{"formula": "AgAsF4", "sg": "P4/mmm", "xc": "HSE06 hybrid DFT", "average volume per atom [Å^3/atom]": 13.3}
{"formula": "trigonal Ge2 Lu2 O5", "sg": "P-3m1", "xc": "r2SCAN+rVV10", "average volume per atom [Å^3/atom]": 13.9}
{"formula": "Sc4AgGa2In", "sg": "R-3m", "xc": "DFT (PBEsol)", "average volume per atom [Å^3/atom]": 19.5}
{"formula": "orthorhombic Fe1 Mo6 Nb8 Ni1", "sg": "Fmmm", "case": "under an applied pressure of 6 GPa", "xc": "DFT (PBEsol)", "average volume per atom [Å^3/atom]": 15.3}
{"formula": "rhombohedral Ag1 Hg2 Mg4 Rh1", "sg": "R-3m", "xc": "DFT (PBEsol)", "average volume per atom [Å^3/atom]": 17.8}
{"formula": "trigonal Ir1 Mo1 O6 Ru1", "sg": "P-3m1", "case": "under an applied pressure of 6 GPa", "xc": "r2SCAN meta-GGA", "average volume per atom [Å^3/atom]": 9.6}
{"formula": "rhombohedral I6 In2 Zr1", "sg": "R-3", "xc": "rev-vdW-DF2", "average volume per atom [Å^3/atom]": 40.1}
{"formula": "cubic O3 Pb1 Ta1", "sg": "Pm-3m", "xc": "r2SCAN meta-GGA", "average volume per atom [Å^3/atom]": 13.4}
{"formula": "Sn3SiS4Se4", "sg": "P2/m", "case": "+1.5% biaxial strain in the (100) plane", "xc": "r2SCAN+D3(BJ)", "average volume per atom [Å^3/atom]": 24.1}
{"formula": "rhombohedral Mn6 S1 Te5", "sg": "R3", "case": "ε_[11-20] = +1.6%, uniaxial", "xc": "HISS", "average volume per atom [Å^3/atom]": 24.3}
{"formula": "triclinic ordered MgAs0.5P3.5", "sg": "P1", "case": "ε_[001] = -1%, uniaxial", "xc": "HSE06 hybrid DFT", "average volume per atom [Å^3/atom]": 19.9}
{"formula": "TlAuCdS2", "sg": "P2/c", "xc": "PET-MAD-S 1.6 (machine-learned potential)", "average volume per atom [Å^3/atom]": 25.9}
{"formula": "orthorhombic ordered Ta1.5Nb1.5W", "sg": "Imm2", "case": "under an applied pressure of 8 GPa", "xc": "r2SCAN meta-GGA", "average volume per atom [Å^3/atom]": 16.8}
{"formula": "hexagonal Cl2 H1 Y1", "sg": "P6_3/mmc", "case": "ε_[1-100] = -0.5%, uniaxial", "xc": "HSE06+D3(BJ)", "average volume per atom [Å^3/atom]": 18.7}
{"formula": "Be6CdHgTe8", "sg": "F-43m", "xc": "SCAN", "average volume per atom [Å^3/atom]": 25.2}
{"formula": "full-Heusler MnCo2Sn", "xc": "DFT (PBEsol)", "average volume per atom [Å^3/atom]": 12.8, "experimental value": "volume = 13.57 Å³/atom (diffraction)"}
{"formula": "tetragonal trisodium hexafluoroaluminate (Na3AlF6)", "sg": "I4/mmm", "case": "under an applied pressure of 10 GPa", "xc": "MS-PBEl", "average volume per atom [Å^3/atom]": 12.5, "experimental value": "Na3AlF6 (P21/c) at ambient pressure: volume = 11.79 Å³/atom (295 K, diffraction)"}
{"formula": "trigonal Ce1 Mg1 P2 Pt2", "sg": "P-3m1", "xc": "HSE06 hybrid DFT", "average volume per atom [Å^3/atom]": 17.6}
{"formula": "monoclinic Cl8 Hg2 K2 Pd1", "sg": "C2/m", "case": "+1.5% (100) biaxial strain", "xc": "r2SCAN meta-GGA", "average volume per atom [Å^3/atom]": 27.6}
{"formula": "rhombohedral Bi3 S4", "sg": "R-3m", "case": "-1.6% (0001) biaxial strain", "xc": "r2SCAN+D3(BJ)", "average volume per atom [Å^3/atom]": 25.9}
{"formula": "FePd", "sg": "R-3m", "xc": "MACE-MPA-0 (machine-learned potential)", "average volume per atom [Å^3/atom]": 14.1}
{"formula": "Sn2Sc2Te5", "sg": "P-3m1", "xc": "rev-vdW-DF2", "average volume per atom [Å^3/atom]": 31.1}
{"formula": "orthorhombic Ba1 N3 Os1", "sg": "Pmc2_1", "xc": "PET-OMat-S (machine-learned potential)", "average volume per atom [Å^3/atom]": 19.7}
{"formula": "orthorhombic ordered Ti0.75Hf0.25C", "sg": "Cmmm", "case": "-2% (001) biaxial strain", "xc": "DFT (PBEsol)", "average volume per atom [Å^3/atom]": 10.2}
{"formula": "tetragonal Bi4 Li1 Pt3 Sr2", "sg": "P-4m2", "xc": "PET-OMAD-S (machine-learned potential)", "average volume per atom [Å^3/atom]": 25.1}
{"formula": "trigonal Pd2 Pt7", "sg": "P-31m", "xc": "EAM (force field)", "average volume per atom [Å^3/atom]": 14.9}
{"formula": "monoclinic Ag2 Cd1 Ge1 Se1 Te3", "sg": "Cm", "case": "Cm site ordering, fraction of unlike pairs = 50%", "xc": "PET-OMat-S (machine-learned potential)", "average volume per atom [Å^3/atom]": 31.7}
{"formula": "tetragonal Ga1 Ge1 Na1 O4", "sg": "I-4", "xc": "PBEsol+D3(BJ)", "remark": "doubtful: it relaxed to a cell whose proportions differ from the given one's by over 8%", "average volume per atom [Å^3/atom]": 13.6}
{"formula": "In3Te4", "sg": "R-3m", "case": "-1.5% uniaxial strain along [0001]", "xc": "rVV10", "average volume per atom [Å^3/atom]": 32.2}
{"formula": "Cr3Sn", "sg": "Pm-3n", "xc": "WC", "average volume per atom [Å^3/atom]": 13.3}
{"formula": "tetragonal Au1 H6 Li1 Rb2", "sg": "I4/mmm", "xc": "DFT (PBEsol)", "average volume per atom [Å^3/atom]": 15.3}
{"formula": "hexagonal plutonium(III) fluoride (PuF3)", "sg": "P6_3/mmc", "xc": "DFT (PBEsol)", "average volume per atom [Å^3/atom]": 12.8}